First-principles data

Formula & Space group & Case & measured & Method & Remark & Result \\
\hline
Zr$_3$AlO & #63 & $\mathrm{Vac_{O}}$ (q = 0) defect, 30 atoms per supercell, pure elements as reference & - & DFT-PBEsol & - & defect formation energy 6.01 eV \\
Sc$_3$RuPd$_2$(110) surface & #123 & 9.1 Å slab & - & r2SCAN-L & - & electronic density of states near the Fermi level (within about 0.2 eV) 0.669 states/eV per atom \\
In$_3$Ga$_3$P$_4$Sb$_2$ & #8 & - & - & DFT-r2SCAN & - & avg. distance from Ga to its 4 NNs 2.481 angstrom; avg. distance from In to its 4 NNs 2.636 angstrom \\
stannite Cu$_2$HgSiTe$_4$ & #121 & $\mathrm{C_{Si}}$ defect, site fraction 1/4 & - & HISS+SOC & - & theoretical largest energy gap near the Fermi level 0.540 eV; theoretical HOMO-LUMO energy gap ΔE$_{HL}$ 0.540 eV \\
La$_2$Y$_2$Sn$_2$O & #139 & $\mathrm{Vac_{Sn}}$ (q = 0) defect, 35 atoms per supercell, pure elements as reference & - & DFT-HSE06 & doubtful: it includes the strain energy of another functional's geometry & defect formation energy 3.67 eV \\
Ca3TaNb3N8 & R-3m & - & - & DFT-HSE06 & - & bulk modulus 188 GPa \\
NbW$_3$Mo$_6$(100) surface & #11 & 14.9 Å slab & - & DFT-HSE06 & - & theoretical electronic band gap 0.00 eV \\
IrNiCu$_2$Al$_4$ & #35 & - & - & DFT-r2SCAN & - & unit cell dimension a 5.145 angstrom; b lattice parameter 7.824 angstrom; c 5.145 angstrom \\
Sc$_2$NbZn & #123 & - & - & DFT-HSE06 & doubtful: the average over energy may be far from the value at the Fermi level itself, and can even change the other way & electronic density of states near the Fermi level (within about 0.4 eV) 0.631 states/eV per atom \\
Mn$_2$Zr$_3$S$_8$ & #12 & - & - & DFT-PBEsol & - & mean atomic volume 20.1 Å^3/atom \\
ZrNb$_3$N$_4$(11-20) surface & #187 & 4.5 Å slab & - & SevenNet-0 (machine-learned potential) & - & surface energy per unit area 1.71 J m-2 \\
Cs$_2$SnCl$_3$Br(100) surface & #107 & 13.7 Å slab & - & DFT-HSE06 & - & theoretical smallest direct gap 2.617 eV \\
Zn2Ge3O8 & - & (100) film, about 10 Å thick (on the ordered crystal's own axes), with Mg for the outermost Zn & - & DFT-PBEsol & - & ionisation energy 5.31 eV \\
Sr$_3$CaSn$_4$O$_{12}$ & #6 & $\mathrm{Vac_{O}}$ (q = 0) defect (site 3 of 8), 40-atom simulation cell & - & r2SCAN+D3(BJ) & - & theoretical largest energy gap near the Fermi level 1.428 eV; theoretical HOMO-LUMO energy gap ΔE$_{HL}$ 1.428 eV \\
CdZn$_3$S$_2$Se$_2$ & #160 & - & - & HSE12 & - & theoretical largest energy gap near the Fermi level 2.696 eV; theoretical HOMO-LUMO energy gap ΔE$_{HL}$ 2.696 eV \\
Pt2Pd3Cu & P4/mmm & neutral N interstitial, 54-atom cell & - & DFT-r2SCAN & - & maximum atomic displacement in the host lattice 0.233 angstrom \\
Pd$_4$NiAlP & #123 & $\mathrm{Zn_{Pd}}$ defect, site fraction 1/16 & - & DFT-PBEsol & - & ΔE$_{sub}$ 0.99 eV \\
L12 Fe$_3$Pt & - & - & ordered moment 2.7 μB (Cu3Au type, for Fe, 4.2 K, atomically ordered) & DFT-HSE06 & - & electronic density of states near the Fermi level (within about 0.2 eV) 0.680 states/eV per atom; spin polarisation in the vicinity of the Fermi level -76.24 %; maximum local spin moment 3.280 Bohr magnetons \\
Sn2SiGeN4 & Cm & - & - & TASK & - & harmonic average of the effective mass of holes over crystal directions 0.602 m0 \\
InAl$_3$PAs$_3$(11-20) surface & #160 & 10.1 Å slab & - & DFT-r2SCAN & - & surface energy per unit area 0.81 J m-2 \\
two-layer pseudowollastonite (CaSiO$_3$) & - & - & formation enthalpy -388.9 kcal/mol (pseudowollastonite, 298 K) & DFT (LDA) & doubtful: it includes the strain energy of another functional's geometry & enthalpy of formation -3.38 eV atom⁻¹ \\
YFe$_4$Ge$_2$ & #136 & - & YFe4Ge2 (Pnnm): ordered moment 0.63 μB (polycrystal, for Fe, 1.5 K, neutron powder diffraction) & DFT-HSE06 & - & electronic density of states near the Fermi level (within about 0.4 eV) 0.428 states/eV per atom; spin polarisation in the vicinity of the Fermi level -25.06 %; maximum local spin moment 2.849 Bohr magnetons \\
Co$_3$Ni$_3$GeSi$_5$ & #25 & - & - & DFT-r2SCAN & - & electronic density of states near the Fermi level (within about 0.4 eV) 0.290 states/eV per atom; spin polarisation in the vicinity of the Fermi level -32.63 %; maximum local spin moment 0.693 Bohr magnetons \\
SrNiIn & #62 & - & - & DFT-r2SCAN & - & mean atomic volume 23.2 Å^3/atom \\
Au$_2$Ni$_3$Sn$_2$(10-11) surface & #166 & 11.0 Å slab & - & DFT-HSE06 & - & workfunction 4.58 eV \\
SrRhZnIn & #160 & - & - & DFT-PBEsol & - & bulk modulus 57 GPa \\
In$_4$Al$_2$N$_5$As & #8 & $\mathrm{Si_{Al}}$ defect (4-fold site), site fraction 1/6 & - & DFT-r2SCAN & - & unit cell dimension a 13.44 angstrom; b lattice parameter 3.452 angstrom; c 8.251 angstrom; mean dopant-site bond length (CN = 4) 1.800 angstrom; change in average atomic volume -0.070 % \\
Y$_3$BiO$_3$ & #2 & $\mathrm{P_{O}}$ defect (site 3 of 3), site fraction 1/12 & - & SevenNet-l3i5 (machine-learned potential) & - & ΔE$_{sub}$ 3.29 eV \\
MgBe$_5$NiO$_8$ & #71 & - & - & DFT-HSE06 & - & theoretical electronic band gap 3.42 eV \\
Si$_7$C & #121 & $\mathrm{Vac_{Si}}$ (q = 0) defect (site 2 of 3), 32-site supercell, μ_Si at the Si-rich limit & - & SCAN & doubtful: it includes the strain energy of another functional's geometry & defect formation energy 3.64 eV \\
Cs$_3$AuGe$_4$(100) surface & #59 & 14.2 Å slab & - & r2SCAN+D3(BJ) & - & ionisation energy 2.53 eV \\
CaTaGe & P4/nmm & - & - & DFT-PBEsol & - & electronic density of states near the Fermi level (within about 0.2 eV) 0.488 states/eV per atom \\